Simulation summary

Crystal	Space group	expt.	Method	Remark	Result
triclinic Li6Zr6HCl18	P1, no. 1	-	r²SCAN	-	⟨V_Bader⟩(Li) 3.8 Å3; ⟨V_Bader⟩(Zr) 15.1 Å3; ⟨V_Bader⟩(H) 5.8 Å3; ⟨V_Bader⟩(Cl) 29.8 Å3
orthorhombic C4H16Cl6N2Ti	Pnnm, no. 58	-	r2SCAN+SOC	-	spin splitting of the valence band 0.00 meV; linear spin-splitting coefficient for holes 0.00 eV Å; spin-orbit-induced spin splitting in the conduction band 0.00 meV; linear spin-splitting coefficient of the conduction band 0.00 eV Å
orthorhombic Ba4MgSi2N6	Fddd, no. 70	-	r²SCAN	-	valence-band separation Ev1 − Ev2 0.00 eV
rhombohedral Rb4CaPu3O8	R-3m, no. 166	-	r2SCAN+U	-	shortest Pu–O distance 2.34 Å; shortest Ca–O distance 2.44 Å; shortest Rb–O distance 2.89 Å
BaZr(IO3)6	P-1	-	HSE06	-	calculated bandgap energy 4.76 eV
orthorhombic Tl2InCl3	Cmcm, no. 63	-	r2SCAN+rVV10	-	E_hull 48 meV/atom; atomisation energy per atom 2.99 eV/atom; ρ 5.74 g/cm³; ΔHf (incl. SOC) -1.051 eV/atom
C9H6EuN3O7	P-1	-	r2SCAN+rVV10	-	in-plane hole mass 13 m_e; m*_DOS,h 5.7 m_e; valence-band effective DOS at room temperature 3.4e+20 cm⁻³; ΔE to next VB (same spin) 0.01 eV; energy spacing ΔE between the α- and β-spin valence-band tops 0.11 eV
orthorhombic Y2CuSn4	Amm2, no. 38	-	r²SCAN	-	R at λ = 450 nm 53 %; R at λ = 550 nm 56 %; R at λ = 633 nm 57 %; R at λ = 650 nm 56 %
monoclinic CsThSe2Cl	P21/m, no. 11	-	r2SCAN+rVV10	-	shortest Th–Cl distance 2.69 Å; shortest Th–Se distance 2.85 Å; shortest Cs–Cl distance 3.41 Å
tetragonal Ni9AlGe2	P4/mmm, no. 123	-	r²SCAN	-	ε″ (interband, 0.5 eV) 29; ε″ (interband, 0.75 eV) 63; ε″ (interband, 1 eV) 80; ε″ (interband, 1.25 eV) 71; ε″ (interband, 1.5 eV) 52; ε″ (interband, 2 eV) 27
tetragonal Ti4CuZn5	P4/mmm, no. 123	-	r²SCAN	-	volume-normalized absorption cross section of a small nanosphere in water (400–700 nm) 15 μm²/μm³; volume-normalized absorption cross section of a small nanosphere in water (700–1350 nm) 6.5 μm²/μm³
Ni2Sb3As	Pm	-	r²SCAN	-	average imaginary part of the interband relative permittivity (800–2500 nm) 27
AuCrSnSe3	Cmcm	-	r²SCAN	-	bulk modulus K 53 GPa
triclinic CoTa2F12	P-1, no. 2	-	r2SCAN+U+rVV10	-	modulus of elasticity in shear 17.7 GPa; Young modulus 42.9 GPa; Poisson ratio (ν) 0.21; ρ 5.47 g/cm³; K 24.0 GPa; universal anisotropy index A^U 0.52
FrGdMo2O8	P2/c	-	HSE06	-	size of the largest magnetic moment inside any gadolinium atomic sphere 6.88 Bohr magnetons
orthorhombic YMgRh	Pnma, no. 62	-	r²SCAN	-	4d orbital population per Y atom (occupied states) 2.1; mean energy of the filled yttrium 4d states measured from the Fermi level -2.25 eV; 4d orbital population per Rh atom (occupied states) 8.7; mean energy of the filled rhodium 4d states measured from the Fermi level -2.34 eV
ScIrCuSi2	I-4m2	-	r²SCAN	-	bulk resistivity times mean free path along the axis where the product is largest 15.6 ×10⁻¹⁶ Ω m²
monoclinic Ca3La2Pt4	P21/c, no. 14	-	r²SCAN	-	closest Pt–Pt contact distance 2.76 Å; shortest Ca–Pt distance 2.92 Å; shortest La–Pt distance 3.00 Å
Cs3Pu3SbS8	R-3m	-	r2SCAN+rVV10	-	⟨V_Bader⟩(Cs) 37.2 Å3; ⟨V_Bader⟩(Pu) 20.2 Å3; ⟨V_Bader⟩(Sb) 20.3 Å3; ⟨V_Bader⟩(S) 32.1 Å3
rhombohedral Sr2BiTiO6	R-3, no. 148	-	r²SCAN	-	N(EF) including spin-orbit coupling 0.23 per eV per atom
Rb2NbSBr5	I4mm	-	r2SCAN+rVV10	-	⟨V_Bader⟩(Rb) 28.1 Å3; ⟨V_Bader⟩(Nb) 12.3 Å3; ⟨V_Bader⟩(S) 33.2 Å3; ⟨V_Bader⟩(Br) 35.8 Å3
triclinic EuVO2(SeO3)2	P-1, no. 2	EuVO2(SeO3)2 (P21/m): volume = 13.44 Å³/atom (293 K, diffraction)	r²SCAN	-	atomic volume 13.5 Å³ per atom
triclinic CsSn2MoF8	P-1, no. 2	-	r2SCAN+U	-	size of the spin moment per molybdenum atom with spin-orbit interaction included 1.76 Bohr magnetons; total spin magnetic moment with spin-orbit coupling 3.00 μB per formula unit
tetragonal Y3Pt12Sb	P4/mmm, no. 123	-	r²SCAN	metallic, and in good metals electrons carry most of the heat	Pugh ratio (K/G) 2.90; longitudinal wave speed cL 4.11 km/s; shear wave velocity 2.00 km/s; Debye-averaged speed of sound 2.24 km/s; TD 260 K; minimum lattice thermal conductivity κ_min 0.68 W/m-K